Simulation summary

| crystal | space group | case | method | result | experiment |
|---|---|---|---|---|---|
| Ge2SnSiO8 | Immm | -2.4% biaxial strain in the (010) plane | MACE-MPA-0 (machine-learned potential) | strain energy per atom 22.23 meV per atom; average in-plane stress (σ$_{xx}$ + σ$_{yy}$)/2 (tensile > 0) -15.58 GPa | - |
| TiTa$_{3}$O$_{8}$ | P2/m | - | rVV10 | DOS within ~0.4 eV of E$_{F}$ 0.476 states/eV per atom; spin polarization near E$_{F}$ 18.89 %; maximum local spin moment 0.374 μB | - |
| CoPtNi$_{2}$ | R-3m | - | EAM (force field) | atomic volume 11.9 Å³ per atom | - |
| B$_{3}$PAs$_{2}$ | Imm2 | biaxial ε$_{∥}$ = +2.4%, (100) plane | rev-vdW-DF2 | calculated lowest direct band-gap energy E$_{dir}$ 1.734 eV | - |
| vacancy-ordered double perovskite Cs$_{2}$SnCl$_{6}$ | - | - | PBEsol | volumetric mass density 3.581 g cm⁻³; avg. NN distance r$_{NN}$ 2.720 angstrom; cell parameter a 10.35 angstrom; mean first-shell distance at the Cl site 2.451 angstrom | a = 10.37 Å (K2PtCl6 type (J1_1)) |
| I-AuBr | - | - | r2SCAN+D3(BJ) | atomic volume 27.9 Å³ per atom | volume 27.85 Å³/atom (diffraction) |
| InS | Pnma | - | PBEsol | DOS within ~0.2 eV of E$_{F}$ 0.224 states/eV per atom; E − E(Pnnm) 96.68 meV per atom | - |
| fcc Ti | - | - | LDA | bulk modulus K 124 GPa | Ti (α (hcp), P63/mmc): bulk modulus 105.1 GPa |